CaMgSi in Pnma, #62
functional: r2SCAN meta-GGA
cell volume per atom: 22.7 Å³/atom
expt.: volume = 22.68 Å³/atom (100 K, diffraction)

MgHf3Co4Sb4 in P-43m, #215
functional: r2SCAN meta-GGA
cell volume per atom: 18.4 Å³/atom

Al2GeO5 in C2/c, #15
functional: r2SCAN meta-GGA
cell volume per atom: 9.0 Å³/atom

Mg3Ta3W2Au4 in P4mm, #99
functional: r2SCAN meta-GGA
cell volume per atom: 17.3 Å³/atom

Sc2NbB4 in Imm2
functional: r2SCAN+rVV10
cell volume per atom: 11.2 Å³/atom

ScCo4In in F-43m, #216
functional: r2SCAN meta-GGA
cell volume per atom: 13.9 Å³/atom

Zn4Si10O23F2 in P1, #1
functional: r2SCAN meta-GGA
cell volume per atom: 14.1 Å³/atom

Cu5Zn4Al in P4/mmm, #123
functional: r2SCAN meta-GGA
cell volume per atom: 12.5 Å³/atom

Rh13Ag3In14 in P4/mmm
functional: r2SCAN meta-GGA
cell volume per atom: 16.8 Å³/atom

Tl10Hf5O2F30 in P-1, #2
functional: r2SCAN+rVV10
cell volume per atom: 16.4 Å³/atom

Rb2WO2F4 in P21/m, #11
functional: r2SCAN meta-GGA
cell volume per atom: 16.7 Å³/atom

Y2WO6 in P212121, #19
functional: HSE06 hybrid DFT
cell volume per atom: 13.4 Å³/atom
expt.: volume = 12.98 Å³/atom (diffraction)

Li2Sn(OH)6·2H2O in P21/c, #14
functional: r2SCAN+rVV10
cell volume per atom: 7.8 Å³/atom
expt.: volume = 8.04 Å³/atom (100 K, diffraction)

CrN2 in P-6m2
functional: r2SCAN meta-GGA
cell volume per atom: 7.8 Å³/atom

YTiTaO6 in P3, #143
functional: r2SCANh
cell volume per atom: 12.4 Å³/atom

Sc5Hf3N8 in R-3m, #166
functional: r2SCAN meta-GGA
cell volume per atom: 11.4 Å³/atom

Na2Ni2Co3AlO12 in C2/m, #12
functional: r2SCAN meta-GGA
cell volume per atom: 11.3 Å³/atom

ScCuSn in F-43m, #216
functional: r2SCAN meta-GGA
cell volume per atom: 19.8 Å³/atom

BaLa2In2O7 in P42/mnm, #136
functional: HSE06 hybrid DFT
cell volume per atom: 15.2 Å³/atom
expt.: volume = 15.18 Å³/atom (diffraction)

Mg2Al7O in R-3m, #166
functional: r2SCAN meta-GGA
cell volume per atom: 15.3 Å³/atom

ZnIn2SnN4 in I-4, #82
functional: r2SCAN+rVV10
cell volume per atom: 14.4 Å³/atom

Hf2MoTe2 in I4/mmm, #139
functional: r2SCAN+rVV10
cell volume per atom: 23.3 Å³/atom

LiCa3La3Mg6Au8Te6 in P4/nmm, #129
functional: r2SCAN meta-GGA
cell volume per atom: 24.6 Å³/atom

TiVO4 in Cmmm, #65
functional: DFT (PBEsol)
cell volume per atom: 10.0 Å³/atom